{"formula": "CaNi5", "sg": "P63mc", "xc": "r²SCAN", "net spin moment [μB/atom]": 0.43}
{"formula": "TiNiSi-type YPdAl", "xc": "r²SCAN", "net spin moment [μB/atom]": 0.00}
{"formula": "Ag2BaSnS4", "sg": "No. 23", "xc": "vdW-DF-cx", "net spin moment [μB/atom]": 0.00}
{"formula": "Ni10Bi11", "sg": "C2/m", "xc": "r²SCAN+rVV10", "net spin moment [μB/atom]": 0.00}
{"formula": "K2Mo3O10", "sg": "No. 42", "xc": "r²SCAN", "net spin moment [μB/atom]": 0.00}
{"formula": "LiAl11P10Te2", "sg": "No. 1", "xc": "r²SCAN", "net spin moment [μB/atom]": 0.00}
{"formula": "Li3InCl6", "sg": "No. 69", "xc": "GGA-PBEsol", "net spin moment [μB/atom]": 0.00}
{"formula": "Tm3SiN", "sg": "Cmcm", "xc": "r²SCAN", "remark": "4f moments left out", "net spin moment [μB/atom]": 0.04}
{"formula": "gamma-NaFeO2", "xc": "GGA-PBE", "net spin moment [μB/atom]": 0.00, "lab value": "NaFeO2 (R-3m): saturation moment per atom 1.25 μB (in a saturating field, pulsed-field magnetization to 25 T)"}
{"formula": "KBeMnF6", "sg": "No. 15", "xc": "r²SCAN", "remark": "the magnetic order is undecided", "net spin moment [μB/atom]": 0.00}
{"formula": "AcSn2Br7", "sg": "Pm", "xc": "r²SCAN+rVV10", "net spin moment [μB/atom]": 0.00}
{"formula": "LiPO3", "sg": "No. 72", "xc": "HSE", "net spin moment [μB/atom]": 0.00}